{"formula": "A15 Mo3Al", "sg": "Pm-3n", "xc": "LDA", "electronic density of states near the Fermi level (within about 0.2 eV) [states/eV per atom]": 0.436}
{"formula": "Al4SbAsBi2", "sg": "I-4", "case": "keeping the Ga4SbAsBi2 lattice", "xc": "PBEsol", "remark": "without LO-TO splitting", "highest optical phonon frequency at Γ [cm-1]": 340}
{"formula": "ScAlIn", "sg": "F-43m", "xc": "r2SCAN+rVV10", "atomic volume [A^3/atom]": 22.7}
{"formula": "BaCaLa2O5", "sg": "Immm", "xc": "HSE06", "computed band gap E_g [eV]": 3.83}
{"formula": "CaHgBr2", "sg": "R-3m", "xc": "HSE06", "formation energy [eV atom⁻¹]": -1.68}
{"formula": "ilmenite cadmium metastannate", "xc": "r2SCAN", "formation energy [eV atom⁻¹]": -1.64}
{"formula": "Nb3Co2In3", "sg": "P-62m", "xc": "HSE06", "atomic volume [A^3/atom]": 17.3}
{"formula": "Rb2TiF6 (rubidium hexafluorotitanate)", "sg": "Fm-3m", "xc": "r2SCAN", "atomic volume [A^3/atom]": 17.4}
{"formula": "AgInSnTe4", "sg": "I-4", "xc": "r2SCAN+SOC", "atomic volume [A^3/atom]": 35.3}
{"formula": "TaIr5", "sg": "P2/m", "xc": "r2SCAN", "atomic volume [A^3/atom]": 14.7}
{"formula": "TaSn", "sg": "I4/mmm", "case": "on the lattice of VSn", "xc": "rev-vdW-DF2", "electronic density of states near the Fermi level (within about 0.2 eV) [states/eV per atom]": 0.809, "Fermi velocity averaged over the Fermi surface [10⁵ m/s]": 4.037}
{"formula": "CaSn", "sg": "Cmcm", "xc": "PBEsol", "bulk modulus K [GPa]": 42}
{"formula": "Ga2Al2BAs5", "sg": "R3m", "case": "+0.5% biaxial strain in the (10-10) plane", "xc": "PBEsol", "atomic volume [A^3/atom]": 21.1}
{"formula": "In7N3As3Sb", "sg": "Imm2", "case": "[001] axis strained uniaxially by -2.4%", "xc": "PBEsol", "atomic volume [A^3/atom]": 22.6}
{"formula": "ScCu4Ga", "sg": "F-43m", "xc": "HSE06", "remark": "without LO-TO splitting", "highest optical phonon frequency at Γ [cm-1]": 328}
{"formula": "Y4N3", "sg": "I4/mmm", "xc": "r2SCAN", "lattice constant a [Å]": 4.917, "length of lattice vector c [Å]": 9.833, "ρ [g/cm^3]": 5.556, "average nearest-neighbor distance ⟨d_NN⟩ [Å]": 2.412}
{"formula": "KLiBe2Bi2", "sg": "P-3m1", "xc": "r2SCAN", "ρ [g/cm^3]": 5.710, "average nearest-neighbor distance ⟨d_NN⟩ [Å]": 2.781, "lattice constant a [Å]": 4.309, "length of lattice vector c [Å]": 8.720, "⟨d⟩ from the Bi site to its 3 NNs [Å]": 2.607}
{"formula": "LaLuS2", "sg": "R-3m", "xc": "PBEsol", "electronic density of states near the Fermi level (within about 0.2 eV) [states/eV per atom]": 0.449, "Fermi velocity averaged over the Fermi surface [10⁵ m/s]": 6.448, "shear modulus (VRH average) [GPa]": 51.23, "Hill Young's modulus E_H [GPa]": 130.8, "C11 [GPa]": 162.8, "C12 [GPa]": 42.98}
{"formula": "ordered AlP0.2Sb0.8", "sg": "Imm2", "xc": "PBEsol", "remark": "doubtful", "static dielectric constant κ": 13.1}
{"formula": "Y4ZnGa3", "sg": "P4/mmm", "xc": "LDA (VWN)", "electronic density of states near the Fermi level (within about 0.2 eV) [states/eV per atom]": 0.555}
{"formula": "Cu3TaSeS2Te", "sg": "Cm", "xc": "r2SCAN", "average electronic part of the relative permittivity": 6.711, "direction-averaged n(0)": 2.591}
{"formula": "ScRhZnAu", "sg": "Pmmm", "xc": "rev-vdW-DF2", "electronic density of states near the Fermi level (within about 0.2 eV) [states/eV per atom]": 0.503, "Fermi velocity averaged over the Fermi surface [10⁵ m/s]": 4.706}
{"formula": "BSi2As", "sg": "I-42d", "case": "+1% biaxial strain parallel to (100)", "xc": "MACE-MPA-0 (machine-learned potential)", "atomic volume [A^3/atom]": 16.3}
{"formula": "Cd2Au3Si", "sg": "R-3m", "xc": "HSE06", "computed band gap E_g [eV]": 0.00}
{"formula": "Ti3AlB", "sg": "Pm-3m", "xc": "PET-OMat-S (machine-learned potential)", "atomic volume [A^3/atom]": 15.6}
{"formula": "MgCdSi2P4", "sg": "I-4", "case": "-2.4% biaxial strain parallel to (001)", "xc": "HSE06", "remark": "without LO-TO splitting", "highest optical phonon frequency at Γ [cm-1]": 500}
{"formula": "BaLaZn2Si2", "sg": "P-3m1", "case": "-2% biaxial strain parallel to (0001)", "xc": "SevenNet-l3i5 (machine-learned potential)", "E_strained − E_unstrained [meV per atom]": 6.578, "avg. in-plane stress (+ = tension) [GPa]": -2.206}
{"formula": "Ga3AlN3As", "sg": "R3m", "xc": "r2SCAN", "ρ [g/cm^3]": 5.388, "average nearest-neighbor distance ⟨d_NN⟩ [Å]": 2.015, "lattice constant a [Å]": 6.730, "length of lattice vector c [Å]": 8.323, "⟨d⟩ from the As site to its 4 NNs [Å]": 2.267}
{"formula": "TiPd2O6", "sg": "P-31m", "xc": "RPA@r2SCAN", "formation energy [eV atom⁻¹]": -1.24}
{"formula": "SrIrCuZn", "sg": "R3m", "xc": "LDA", "electronic density of states near the Fermi level (within about 0.2 eV) [states/eV per atom]": 0.446, "Fermi velocity averaged over the Fermi surface [10⁵ m/s]": 4.785}
{"formula": "BaAu2AgZn2", "sg": "C2/m", "xc": "r2SCAN+D3(BJ)", "atomic volume [A^3/atom]": 21.6}
{"formula": "KSbS2", "sg": "C2/c", "case": "[010] axis strained uniaxially by -0.75%", "expt.": "unstrained KSbS2 (C2/c): thermal conductivity = 1.58 W/(m K) (300 K)", "xc": "PBEsol", "lowest zone-center optical phonon frequency (negative if imaginary) [cm-1]": 54.12, "directionally averaged lattice thermal conductivity κ_L at 300 K [W m⁻¹ K⁻¹]": 1.340, "direction-averaged lattice contribution to the thermal conductivity at 300 K with every element isotopically pure [W m⁻¹ K⁻¹]": 1.344}